Calculated properties

La3AuS6 (110) (P-1) (10.7 Å film) was studied in HISS+SOC, where its calculated Eg (direct) equals 2.006 eV.

Within SG4, Li2SrSe2 (P-3m1) is found to have a calculated Eg (direct) of 3.037 eV.

InAl4P4As (R3m) was studied in HISS, where its calculated Eg (direct) equals 3.238 eV.

Sr2ZrO4 (Pbam) was studied in hybrid DFT (HSE06), where its calculated Eg (direct) equals 5.152 eV.

Within DFT (r2SCAN), Cd4HgSe5 (I-4m2) is found to have a calculated Eg (direct) of 0.639 eV.

A (100) slab of barite (BaSO4) (4.4 Å film) was studied in hybrid DFT (HSE06), where its calculated Eg (direct) equals 6.580 eV.

Within HISS, CuBiS2 (100) (Fdd2) (3.8 Å film) is found to have a calculated Eg (direct) of 2.616 eV. Measurements on bulk CuBiS2 (Pnma) find a band gap of 1.65 eV (approximate value).

Within hybrid DFT (HSE06), a (110) film of LaCN2F (about 13 Å thick (on the ordered crystal's own axes)) is found to have a calculated Eg (direct) of 4.437 eV.

InGa4As4Sb (Cm) was studied in HISS, where its calculated Eg (direct) equals 1.038 eV.

Cs2Rb2OAt2 (100) (I4/mmm) (5.7 Å film) was studied in hybrid DFT (HSE06), where its calculated Eg (direct) equals 2.300 eV.

CuCd2InS4 (100) (I-42m) (8.5 Å film) was studied in hybrid DFT (HSE06), where its calculated Eg (direct) equals 2.168 eV.

Within HLE17, the (100) surface of AgBGeO4 (I-4) (12.1 Å film) is found to have a calculated Eg (direct) of 2.749 eV.

Within hybrid DFT (HSE06), Y2Sc4Sn3O2 (101) (I4/mmm) (8.5 Å film) (remark: doubtful: the gap is so narrow that the bands may be crossed or inverted) is found to have a calculated Eg (direct) of 0.107 eV.

Within HSE06+D3, a sheet of MgSnAt4 (C2/m) (2 layers) is found to have a calculated Eg (direct) of 2.516 eV.

The (010) surface of LaInO3 (P21/m) (4.1 Å film) was studied in r2SCAN+SOC, where its calculated Eg (direct) equals 3.295 eV.

Within DFT (r2SCAN), Pb3Sn2Se4Te (11-20) (R3m) (4.3 Å film) is found to have a calculated Eg (direct) of 1.513 eV.

The (111) surface of Cs2ZrCl6 (Fm-3m) (12.0 Å film) was studied in HSEsol, where its calculated Eg (direct) equals 5.107 eV. Measurements on Cs2ZrCl6 (Fm-3m) find an optical gap of 4.77 eV (nanostructure, UV-visible absorption onset).

ordered HgS0.5Te0.5 (110) (I-42d) (8.8 Å film) was studied in mBEEF, where its calculated Eg (direct) equals 0.955 eV.

Within HSE06+D3, CdAt2 (R-3m) is found to have a calculated Eg (direct) of 2.241 eV and a hole effective mass mh* harmonically averaged over directions of 0.634 mₑ.

Within DFT (PBEsol), Cd2HgTe3 (100) (Pmn21) (6.9 Å film) is found to have a calculated Eg (direct) of 1.229 eV.

Within hybrid DFT (HSE06), Mg2CdS3 (010) (Fdd2) (6.0 Å film) is found to have a calculated Eg (direct) of 3.707 eV.

Within LDA (VWN), a sheet of CoSbS3 (C2/m) (2 layers) is found to have a calculated Eg (direct) of 0.151 eV.

WTiSi2C4 (11-20) (P3m1) (6.3 Å film) was studied in HSE12s, where its calculated Eg (direct) equals 0.519 eV.

ordered In0.5Ga0.25Al0.25Te (100) (I-42m) (16.6 Å film) was studied in HISS (remark: doubtful: the cells may differ in a second way, such as a distortion that only some of them made, so their differences needn't come from the stated change), where its calculated Eg (direct) equals 0.827 eV.